First-principles data

Task: estimate the LDA result for RuCuAl4 (P4/mmm) (+0.75% biaxial strain parallel to (001)).
Answer: atomic volume 16 Å3/atom

Q: What does GGA-PBEsol give for GdCo2Ge2 (I4/mmm) (sheared by +4.5% between the [001] and [100] axes)?
A: The avg. NN distance r_NN is 2.434 angstrom, the min. Gd–1NN distance is 3.009 angstrom and the longest Gd bond length in the first coordination shell is 3.275 angstrom.

Q: What does r²SCAN give for Li3NbO4 (I-43m)?
A: The atomic volume is 9 Å3/atom.
In the lab, it shows a volume of 9.30 Å³/atom (295 K, diffraction).

Task: estimate the SOGGA11 result for SnGe6Se3S2Te2 (Imm2) (at 1 GPa) (remark: doubtful: it relaxed to a cell whose proportions differ from the given one's by over 8%).
Answer: theoretical band gap E_g 0.0 eV